Simulation summary

DD-PBE0 run on BaMg2P2 (#139) finished: calculated smallest direct gap = 1.888 eV
hybrid DFT (HSE06) run on ordered Zr0.5Ti0.5O2 (#5), +1.5% biaxial strain in the (001) plane finished: calculated smallest direct gap = 4.760 eV [expt.: unstrained Zr0.5Ti0.5O2 (alloy, Pbcn): band gap = 3.65 eV (diffuse reflectance at room temperature)]
DFT (PBEsol) run on TiSiC2 (#186) finished: calculated smallest direct gap = 0.995 eV
GLLB-SC run on ordered Mg0.5Zn0.5S0.75Se0.25 (#6), +0.8% uniaxial strain along [010] finished: calculated smallest direct gap = 3.995 eV